DFT results

Task: estimate the r2SCAN result for the Si_Ga defect in InGa2As2Sb (#119) (1/10 substitution) (remark: doubtful).
Answer: energy of substitution 1.14 eV

Q: What does HISS give for N substituting for As (site 3 of 4) in Ga6Al2As7Sb (Pmm2) (1 in 14)?
A: The computed widest DOS gap near the Fermi level E_F is 1.218 eV and the computed HOMO-LUMO energy gap ΔE_HL is 1.218 eV.

Task: estimate the GFN1-xTB (tight binding) result for a neutral Zr vacancy (site 3 of 3) in Zr2S3 (C2/m) (30-atom cell).
Answer: density of states within about 0.4 eV of the Fermi energy 2.130 states/eV per atom

Task: estimate the r²SCAN+SOC result for the Li_Cu defect in Mo6IrCu (#200) (1/4 substitution).
Answer: energy of substitution 0.57 eV

Q: What does MS0 give for Ta4Cr3 (P6/mmm)?
A: The density of states within about 0.4 eV of the Fermi energy is 0.824 states/eV per atom.

Task: estimate the rev-vdW-DF2 result for the (110) surface of La2PdZn (P21/m) (10.6 Å film).
Answer: work function 3.90 eV

Task: estimate the PBEsol result for a neutral Mn vacancy in MnPdP (P-62m) (27-atom cell).
Answer: density of states within about 0.4 eV of the Fermi energy 0.621 states/eV per atom, spin polarisation in the vicinity of the Fermi level -39.45 %, total spin moment m_s of the cell 15.49 μ_B and largest local magnetic moment (spin contribution) 2.272 μ_B

Q: What does PBEsol give for a (001)-oriented surface of Ca3VN3 (#63) (film thickness 10.0 Å)?
A: The E_vac − E_VBM is 2.93 eV.

Task: estimate the HSE06 result for the neutral V_Np defect in NpB2 (neptunium diboride) (#191) (periodic cell with 24 atoms).
Answer: density of states within about 0.4 eV of the Fermi energy 0.455 states/eV per atom, spin polarisation in the vicinity of the Fermi level 5.93 %, total spin moment m_s of the cell 1.338 μ_B and largest local magnetic moment (spin contribution) 2.886 μ_B

Task: estimate the HSEsol result for a (11-20)-oriented surface of BaIrAlO6 (#149) (film thickness 5.1 Å).
Answer: EA 4.84 eV

Task: estimate the HSE06 result for Cd2HgTe3 (#9).
Answer: cell volume per atom 35.3 A^3/atom

Task: estimate the PET-OMat-S (machine-learned potential) result for Ni5PdC2 (#5).
Answer: v_t (polycrystal) 2.619 km s⁻¹ and elastic Debye temperature θ_D 401.6 K

Task: estimate the PBEsol result for Ga7As5Sb2 (R3m).
Answer: bulk modulus K 62 GPa

Q: What does N12 give for the neutral Ag_Cr defect in AgCrTiS4 (#24) (periodic cell with 28 atoms) (remark: doubtful: the moment doesn't fit the electron count, so bands are partly filled on this k-mesh)?
A: The total spin moment m_s of the cell is 8.376 μ_B and the largest local magnetic moment (spin contribution) is 2.666 μ_B.

Task: estimate the mTASK result for Hf3AlN2 (#194).
Answer: density of states within about 0.4 eV of the Fermi energy 0.288 states/eV per atom

Task: estimate the r2SCAN result for a (0001)-oriented surface of Mg3Bi2 (trimagnesium dibismuthide) (#167) (film thickness 11.5 Å).
Answer: surface energy per unit area 0.41 J/m2

In experiments on undoped Cd0.8Hg0.2Te (alloy, F-43m), the band gap is 1.05 eV (300 K, optical transmission).
Q: What does r²SCAN+D3(BJ) give for the neutral Hg_Te defect (site 5 of 5) in ordered Cd0.8Hg0.2Te (#8) (periodic cell with 30 atoms)?
A: The computed widest DOS gap near the Fermi level E_F is 0.848 eV.

Task: estimate the r2SCAN result for a (110)-oriented surface of Ag3Zn2F8 (#12) (film thickness 11.1 Å).
Answer: E_vac − E_VBM 7.24 eV

Q: What does r²SCAN+SOC give for FeB-type zirconium monosilicide?
A: The density of states within about 0.2 eV of the Fermi energy is 0.239 states/eV per atom.

Q: What does HSE06 give for the Li_V defect in indium orthovanadate-V (1/4 substitution) (remark: doubtful)?
A: The computed widest DOS gap near the Fermi level E_F is 1.019 eV.

Q: What does r2SCAN give for the Al_Ge defect (next to 1 Ga and 2 Ge) in Ca3Ga2Ge4 (#12) (1/12 substitution)?
A: The unit cell dimension a is 11.91 Å, the lattice parameter b is 4.082 Å, the unit-cell edge length c is 8.743 Å, the doped-site bond distance d_avg, averaged over the 3 nearest neighbours is 2.536 Å and the ΔV/V (per-atom volumes) is 0.367 %.

Task: estimate the PBEsol result for the Ga_Pb defect in tetragonal perovskite lead titanium oxide (25% Ga doping).
Answer: total spin moment m_s of the cell 1 μ_B

Q: What does r2SCAN give for Cs2IrCl4Br2 (#139)?
A: The total magnetic moment per atom is 0.11 Bohr magnetons per atom.

Q: What does HSE06 give for the (010) surface of NiPS (P21/c) (8.2 Å film)?
A: The work function is 5.55 eV.